We ran r2SCAN+rVV10 on orthorhombic SnSTe (Aem2) and found that its unit-cell parameter a is 12.82 Å, its cell parameter along the b axis is 3.924 Å, its lattice parameter c is 6.659 Å, its calculated density is 5.519 g cm⁻³ and its mean nearest-neighbour (NN) spacing is 2.728 Å.

When La2IrGe (P21/m) is calculated with r2SCAN-L (remark: doubtful: it includes the strain energy of another functional's geometry), the formation energy from the elements is -0.84 eV/atom.

We ran DFT (r2SCAN) on Ba3SrRh2O9 (P-3m1) (at 6 GPa) and found that its unit-cell parameter a is 5.687 Å, its lattice parameter c is 7.862 Å, its calculated density is 6.404 g cm⁻³, its mean nearest-neighbour (NN) spacing is 2.117 Å, its minimum first-shell distance around Ba is 2.452 Å and its maximum distance from Ba to its first-shell neighbors is 2.845 Å.

We ran hybrid DFT (HSE06) on AgCdAlTe3 (Cm) (+1.6% biaxial strain in the (001) plane, other dimensions held) and found that its electron effective mass m* is 0.13 m_e.

When cubic Co3BSn (Pm-3m) is calculated with LAK, the formation energy from the elements is 0.29 eV/atom.

When VCrN (P-31m) is calculated with r2SCAN+rVV10, the D(E) averaged from about 0.4 eV below to about 0.4 eV above E_F is 0.870 states/eV per atom.

When monoclinic AuBr3 (P2_1/c) (constrained to the AuCl3 lattice) is calculated with evGW0@r2SCAN, the calculated band-gap energy is 1.54 eV.

We ran DFT-PBEsol on tetragonal LaCdIn2Al4 (P4/mmm) and found that its atomic volume is 22.7 Å3/atom.

We ran DFT-PBEsol on orthorhombic Mn3Cu2Ag3 (Immm) (constrained to the Mn3Cu2Zn3 lattice) and found that its D(E) averaged from about 0.2 eV below to about 0.2 eV above E_F is 0.743 states/eV per atom, its DOS spin polarization near E_F is -54.19 % and its largest single-site spin moment (m_max) is 3.343 μ_B.

When tetragonal CoNi2Si2 (I4/mmm) (constrained to the WNi2Si2 lattice) is calculated with DFT-PBEsol, the D(E) averaged from about 0.2 eV below to about 0.2 eV above E_F is 0.746 states/eV per atom, the DOS spin polarization near E_F is -6.71 % and the largest single-site spin moment (m_max) is 0.809 μ_B.

We ran HSE06+D3(BJ) on cubic C4H6AuF6N2P (Pa-3) and found that its calculated lowest direct bandgap is 5.901 eV.

When Y2Ru2O7 pyrochlore (-3% biaxial (001) strain at constant perpendicular cell length) is calculated with hybrid DFT (HSE06) (remark: doubtful: the run may have ended in a false, metastable or unconverged electronic or spin state), the largest single-site spin moment (m_max) is 0.070 μ_B. As measured, unstrained Y2Ru2O7 (cubic pyrochlore, Fd-3m) has an ordered moment of 1.36 μB (for Ru, neutron powder diffraction).

When IrAgCu2Al4 (P3m1) (+0.8% uniaxial strain along [0001]) is calculated with DFT (r2SCAN), the mean strain normal to the load axis is -0.151 %.

We ran r2SCAN+SOC on rhombohedral KPrS2 (R-3m) (under biaxial strain of +0.8% in the (0001) plane) and found that its D(E) averaged from about 0.2 eV below to about 0.2 eV above E_F is 0.979 states/eV per atom, its largest single-site spin moment (m_max) is 1.903 μ_B and its maximum on-site orbital magnetic moment (absolute value) is 0.531 μ_B.

We ran PET-OMat-S (machine-learned potential) on orthorhombic Na2PdS2 (Cmc2_1) and found that its formation energy from the elements is -0.86 eV/atom.

When GaSCl (Amm2) (+1.5% biaxial strain in the (001) plane) is calculated with SCAN+rVV10, the electron effective mass m* is 0.31 m_e.

When TlRbSn2O3 (R-3m) (on the lattice of CsRbSn2O3) is calculated with hybrid DFT (HSE06), the lowest photon energy hν with α ≥ 10 μm⁻¹ is 2.264 eV, the reflectivity at 589 nm is 23.66 %, the real part of the complex refractive index at 589 nm is 2.893, the optical constant k at λ = 589 nm is 0.031, the real part of the complex refractive index at 193 nm is 1.632 and the optical constant k at λ = 193 nm is 0.970.

We ran WC on cubic FeH3 (Pm-3m) and found that its bulk modulus B_0 is 226 GPa.

When monoclinic ScIn4 (P2_1/m) is calculated with TM (remark: doubtful: it includes the strain energy of another functional's geometry), the formation energy from the elements is -0.27 eV/atom.

We ran DFT (r2SCAN) on rhombohedral NiMn2TiO6 (R3) and found that its magnetic moment per atom is 0.40 μB/atom.

We ran HSE06+D3(BJ) on orpiment (As2S3) (uniaxially strained by -3.6% along [001], zero transverse strain) and found that its calculated band-gap energy is 2.59 eV. Experimentally, unstrained As2S3 (monoclinic, P21/c) has a band gap of 2.5 eV.

We ran optB88-vdW on tetragonal CaPbTi2O6 (P4mm) and found that its atomic volume is 12.4 Å3/atom.

We ran PET-OMAD-S (machine-learned potential) on chalcopyrite ZnSiP2 (I-42d) and found that its formation energy from the elements is -0.32 eV/atom. Experimentally, it has a formation enthalpy of -123.9 kJ/mol.

We ran SevenNet-0 (machine-learned potential) on cubic Cs2SbF6 (Fm-3m) and found that its formation energy from the elements is -2.57 eV/atom.